{"compound": "HfS2", "space_group": "R-3m", "system": "sheet, 1 layer", "method": "optB88-vdW", "electron affinity [eV]": 5.35}
{"compound": "Cs2RbGaF6(110) surface", "space_group": "Fm-3m", "system": "thickness t = 6.5 Å", "method": "HISS", "electron affinity [eV]": 1.23}
{"compound": "ordered Tl2S0.5Se0.5(010) surface", "space_group": "C2/m", "system": "thickness t = 4.4 Å", "method": "GGA-PBEsol", "electron affinity [eV]": 3.47}
{"compound": "InAlO3", "system": "(100) surface slab, approximately 10 Å thick, indexed in the unit cell of the ordered structure", "method": "HISS", "electron affinity [eV]": 4.18}
{"compound": "In4AlN2As3(11-20) surface", "space_group": "R3m", "system": "thickness t = 7.8 Å", "method": "BLYP", "electron affinity [eV]": 4.10}
{"compound": "Pb2SeTe", "space_group": "Pmn21", "system": "(100) surface, 4.5 Å film", "method": "TM", "electron affinity [eV]": 3.41}
{"compound": "Au3In4Bi3(11-20) surface", "space_group": "P3m1", "system": "thickness t = 4.4 Å", "method": "HSE06 hybrid DFT", "remark": "doubtful", "electron affinity [eV]": 3.85}
{"compound": "FrLuS2(11-20) surface", "space_group": "R-3m", "system": "thickness t = 4.0 Å", "method": "r2SCAN meta-GGA", "electron affinity [eV]": 1.84}
{"compound": "Hf3TiS5Se3", "system": "2D form", "method": "HSE06 hybrid DFT", "electron affinity [eV]": 5.16}
{"compound": "PbGeI4", "space_group": "C2/m", "system": "2D form, 4 layers thick", "method": "DFT-LDA", "electron affinity [eV]": 4.29}
{"compound": "NaIn2I3(001) surface", "space_group": "Immm", "system": "thickness t = 14.3 Å", "method": "HSE06 hybrid DFT", "electron affinity [eV]": 2.87}
{"compound": "strontium telluride(11-20) surface", "space_group": "P63/mmc", "system": "thickness t = 11.5 Å", "method": "HSE06 hybrid DFT", "electron affinity [eV]": 2.43, "measured": "SrTe (Fm-3m): electron affinity = 2.4 eV (temperature dependence of conductivity and thermionic emission)"}
{"compound": "AuBiO2", "system": "(001) film, about 12 Å thick (on the ordered crystal's own axes), with Sb for the outermost Bi", "method": "PBEsol+D3(BJ)", "electron affinity [eV]": 3.70}
{"compound": "ordered Mg0.5Cd0.5S(010) surface", "space_group": "Pmc21", "system": "thickness t = 14.1 Å", "method": "r2SCAN meta-GGA", "electron affinity [eV]": 3.89}
{"compound": "sodium peroxide(110) surface", "space_group": "Cmce", "system": "thickness t = 6.4 Å", "method": "PBEsol+D3", "electron affinity [eV]": 0.79}
{"compound": "IrAsTe(010) surface", "space_group": "Pca21", "system": "thickness t = 12.3 Å", "method": "r2SCAN+D3(BJ)", "electron affinity [eV]": 4.43}